Calculated properties

α-diarsenic tritelluride (C2/m) by DFT-HSE06 -> theoretical widest gap in the density of states around E_F 0.771 eV, theoretical E_gap (HOMO-LUMO) 0.771 eV; vs experiment: band gap = 0.46 eV (alpha, monoclinic)
HfTaVC2(11-20) surface (R3m), thickness t = 7.8 Å by MACE-MPA-0 (machine-learned potential) -> E_surf 2.35 J m-2
Y2Pt4Ge3Si (P-4m2) by DFT-r2SCAN -> average DOS within approximately ±0.4 eV of the Fermi level 0.444 states/eV per atom
potassium biselenite (P-1), Cl_O (next to 1 H and 1 Se), 1 of 12 replaced by DFT-r2SCAN -> theoretical E_gap (HOMO-LUMO) 1.353 eV
V4AuAsN2 (P-6m2), (11-20) surface, 6.0 Å film by r²SCAN+SOC (remark: doubtful: it includes the strain energy of another functional's geometry) -> E_surf 1.82 J m-2
L12 NbRu3, Co_Nb, 1 of 8 replaced by DFT-r2SCAN -> average DOS within approximately ±0.4 eV of the Fermi level 1.033 states/eV per atom, spin polarization ratio near the Fermi energy -1.21 %, maximum spin magnetic moment on a single atom 1.764 Bohr magnetons
OsOF3 (Cmcm), atomically thin sheet, 2-layer-thick film by rVV10 -> energy of cleavage 0.55 J m-2
CoAgAl2 (I-4m2), Cu substituting for Co, 1 in 9 by PET-OMat-S (machine-learned potential) -> energy of substitution 0.26 eV
TaMoN2 (P-3m1) by DFT-PBEsol -> average DOS within approximately ±0.2 eV of the Fermi level 0.383 states/eV per atom, mean Fermi speed 6.279 10⁵ m/s
Cd5SSeTe3 (P1), In_Cd (next to 1 S, 2 Se and 1 Te), 1 of 15 replaced by DFT (LDA) (remark: doubtful: it includes the strain energy of another functional's geometry) -> energy of substitution 0.75 eV
Sc6GeAs2Te3 (P-1), neutral Vac_Te (site 1 of 2), 36-atom supercell, referenced to the pure elements by DFT-PBEsol -> formation energy 3.48 eV
MgHg2Zn2Te5 (I-4m2) by DFT-r2SCAN -> atomic volume 32.3 A^3/atom
Ag4CdGe2S7 (Cc), Sn_Ge (site 2 of 2), 1 of 4 replaced by DSH+SOC -> theoretical widest gap in the density of states around E_F 2.181 eV, theoretical E_gap (HOMO-LUMO) 2.181 eV
Ta4InC2As (P-6m2), neutral In_As, periodic cell with 32 atoms by r²SCAN+SOC -> average DOS within approximately ±0.4 eV of the Fermi level 0.344 states/eV per atom
Ba2CuO4 (Fmmm) by PBEsol+DMFT -> maximum long-time d-shell magnetic moment in the paramagnetic phase 0.038 Bohr magnetons, maximum instantaneous local moment of a d shell 0.886 Bohr magnetons, quasi-particle mass in units of the bare band mass 1.069
YIr4Ga6 (I-42m), (001) surface, 4.6 Å film by HISS -> average DOS within approximately ±0.2 eV of the Fermi level 0.513 states/eV per atom